Compound & Symmetry & System & Theory & Remark & ΔH$_{f}$ [eV/atom] & measured \\
\hline
MgCr$_{4}$Se$_{8}$ & R3m, No. 160 & - & MACE-MPA-0 (machine-learned potential) & doubtful & -0.59 & - \\
CsBaBr$_{3}$ & Pnma, No. 62 & - & GGA-PBEsol & - & -2.20 & - \\
Sc3InN4 & P-43m & - & PET-OMat-S (machine-learned potential) & - & -1.24 & - \\
CoRu$_{3}$Si$_{8}$ & Cmmm, No. 65 & - & MACE-MPA-0 (machine-learned potential) & doubtful: it relaxed to a cell whose proportions differ from the given one's by over 8% & -0.36 & - \\
HgMnTe$_{2}$ & Pmmm, No. 47 & - & LAK & doubtful: it includes the strain energy of another functional's geometry & -0.01 & - \\
MoZrSe$_{4}$ & - & 2D sheet & rev-vdW-DF2 & - & -0.77 & - \\
In$_{3}$ScO$_{6}$ & R$\bar{3}$, No. 148 & R-3 order with 12% unlike pairs & LDA & doubtful: it includes the strain energy of another functional's geometry & -2.42 & - \\
SrZr$_{3}$O$_{6}$ & P4/mmm, No. 123 & - & r²SCAN & doubtful: it includes the strain energy of another functional's geometry & -2.99 & - \\
FeCo$_{2}$Ni & P$\bar{6}$m2, No. 187 & - & GGA-PBE & - & 0.04 & - \\
Pb$_{2}$ZnCl$_{6}$ & I4/mmm, No. 139 & - & r²SCAN & - & -1.26 & - \\
Ta$_{2}$TiVC$_{4}$ & Pmmm, No. 47 & - & LAK & doubtful: it includes the strain energy of another functional's geometry & -0.70 & - \\
EuPd$_{6}$Si$_{6}$ & Ibam, No. 72 & - & PBE+U & - & -0.63 & - \\
platinum diarsenide (PtAs$_{2}$) & P$\bar{3}$m1, No. 164 & started as C2/m & MACE-MPA-0 (machine-learned potential) & doubtful: it includes the strain energy of another functional's geometry & -0.17 & PtAs2 (Pa-3): formation enthalpy -175.7 kJ/mol (powder, 298 K, torsion effusion decomposition pressures) \\
TaNb3Se8 & P2/m & - & PBE+D3(BJ) & - & -0.81 & - \\
KYOS & Pmm2, No. 25 & - & SevenNet-0+D3(BJ) (machine-learned potential) & - & -2.18 & - \\
Al$_{2}$GaP$_{2}$As & Imm2, No. 44 & - & PET-MAD-S 1.6 (machine-learned potential) & - & -0.63 & - \\
B2 TiRu & - & - & AM05 & - & -0.73 & formation enthalpy -154 kJ/mol (by calorimetry) \\
KLaRu$_{2}$O$_{6}$ & Amm2, No. 38 & - & r²SCAN & - & -1.85 & - \\
Sr$_{4}$Mn$_{6}$O$_{18}$I & I23, No. 197 & - & PBE+U & - & -2.03 & - \\
MnFe$_{7}$ & P2/m, No. 10 & - & r²SCAN & doubtful: it includes the strain energy of another functional's geometry & 0.09 & - \\
LaAgSb$_{2}$ & P4/nmm, No. 129 & - & LDA & doubtful: it includes the strain energy of another functional's geometry & -0.77 & - \\
Ge8STe7 & Pmmm & - & PET-OMat-S (machine-learned potential) & - & -0.07 & - \\
Ti$_{5}$CN$_{4}$ & I4/m, No. 87 & - & r²SCAN & - & -1.82 & - \\
yttrium orthotantalate (YTaO$_{4}$) & P2$_{1}$, No. 4 & - & LDA & doubtful: it includes the strain energy of another functional's geometry & -3.72 & YTaO4 (M' monoclinic, P2/c): formation enthalpy -3.571 eV/atom (powder, 298 K, oxide melt solution calorimetry with literature oxide enthalpies) \\
SnMo$_{2}$Te$_{6}$ & P$\bar{3}$m1, No. 164 & - & LDA & doubtful: it includes the strain energy of another functional's geometry & -0.01 & - \\
ZrNb$_{2}$RuSi$_{4}$ & Pm, No. 6 & - & GGA-PBE & doubtful: it includes the strain energy of another functional's geometry & -0.57 & - \\
Pb$_{3}$S$_{2}$Te & I4/mmm, No. 139 & - & LDA+SOC & doubtful: it includes the strain energy of another functional's geometry & -0.38 & - \\
TiTa$_{2}$NbCo$_{8}$ & P3m1, No. 156 & - & vdW-DF-C09 & doubtful: it includes the strain energy of another functional's geometry & -0.28 & - \\
La$_{2}$GaAlO$_{6}$ & P4/mmm, No. 123 & - & LDA & - & -3.42 & - \\
hafnium indium carbide MAX phase & - & - & GGA-PBE & doubtful: it includes the strain energy of another functional's geometry & -0.78 & - \\
TaNbP$_{2}$ & P$\bar{6}$m2, No. 187 & - & LDA & - & -1.08 & - \\
HfZr$_{2}$NbS$_{8}$ & Pmm2, No. 25 & - & SevenNet-l3i5 (machine-learned potential) & - & -1.14 & - \\